Calculated properties

| Compound | Space group | System | measured | Method | Theoretical band gap [eV] |
|---|---|---|---|---|---|
| Cd3HgSe4 | Cm | - | - | HSE06 | 1.06 |
| VHfTaO6 | P42nm | - | - | HSE06 | 2.90 |
| Si₂STeSe₂ | Cm | - | - | HSE12s | 2.30 |
| Hf$_{2}$SnS$_{3}$Se$_{3}$ | P3m1 | +3% equibiaxial strain in (0001), other strain components zero | - | B3LYP+SOC | 1.32 |
| SrAuSi | P6$_{3}$/mmc | - | - | HSE12 | 0.00 |
| SbSeBr | P21/m | - | SbSeBr (SbSI type, Pnma): band gap = 1.84 eV | B3LYP | 1.99 |
| zinc-blende gallium(III) arsenide | - | ε_[001] = +3%, uniaxial | unstrained GaAs (zincblende, F-43m): band gap = 1.5 eV | WC | 0.15 |
| Mg$_{5}$S$_{3}$SeTe | Imm2 | - | - | r2SCAN | 2.25 |
| Cu2InGaO4 | Pnnm | - | - | r2SCAN | 0.92 |
| Sn$_{3}$MgSe$_{2}$Te$_{2}$ | R3m | constrained to the Pb$_{3}$MgSe$_{2}$Te$_{2}$ lattice | - | MS-B86bl | 0.16 |
| magnesium orthogermanate | Imma | at a pressure of 12 GPa | Mg2GeO4 (spinel, Fd-3m): optical gap = 5.1 eV (film, spectroscopic ellipsometry) | HSE06 | 5.24 |
| tetragonal CsAgCl$_{2}$ | - | - | CsAgCl2 (Cmcm): optical gap = 4.17 eV (powder, UV-vis spectrum) | r2SCAN | 2.83 |
| CoCuSn$_{2}$ | P-3m1 | - | - | SOGGA | 0.00 |
| tritin tetroxide | P2$_{1}$/c | ε = +2% along [001], all other strain components zero | Sn3O4 (P21/c): band gap = 2.61 eV (nanostructure, diffuse reflectance) | HSE06 | 2.52 |
| GaAl4N5 | I-4 | at 5 GPa | - | PBEsol | 3.26 |
| MoRuAu | Fmm2 | - | - | HISS | 0.00 |
| Mg$_{3}$TeS$_{2}$ | Cmc2$_{1}$ | - | - | HSE06 | 3.72 |
| Y2GaC | R-3m | - | - | HSE06 | 0.00 |
| BaLa$_{3}$Pd | Pm-3m | - | - | mBEEF | 0.00 |
| Ga$_{2}$PSb | R3m | - | - | HISS | 0.62 |
| CsSnTlCl$_{6}$ | P312 | - | - | r2SCAN+SOC | 1.70 |
| CuAu-ordered GaAlN$_{2}$ | P-4m2 | at a pressure of 8 GPa | - | HSE06@PBE | 4.52 |
| Cu2CoCrO4 | C2/m | +1.2% biaxial strain in the (001) plane | - | PBEsol | 0.69 |
| W$_{2}$RuNi | I4/mmm | - | - | r2SCAN | 0.00 |